Simulation summary

* orthorhombic GaHfF7 (space group Fddd): r2SCAN+rVV10 volume 12.1 Å^3/atom
* rhombohedral CuFeO2 (space group R3c): r2SCAN+U volume 15.6 Å^3/atom; vs experiment: CuFeO2 (R-3m): volume = 11.41 Å³/atom (diffraction)
* Li3Pm2TlSn (space group R3m): r2SCAN volume 22.6 Å^3/atom
* monoclinic Li2FeSiO4 (space group P2_1/c): r2SCAN+U volume 10.4 Å^3/atom; vs experiment: Li2FeSiO4 (Pmn21): volume = 10.44 Å³/atom (diffraction)
* triclinic Ba2NiPdO5 (space group P-1): r2SCAN+U volume 15.4 Å^3/atom
* 2H-CuInO2 (space group P6_3/mmc): r2SCAN+U+rVV10 volume 13.6 Å^3/atom; vs experiment: CuInO2 (R-3m): volume = 13.60 Å³/atom (diffraction)
* trigonal TaSn (space group P-3m1): r2SCAN volume 26.6 Å^3/atom
* monoclinic CuHfVO5 (space group P2_1/c): r2SCAN volume 10.7 Å^3/atom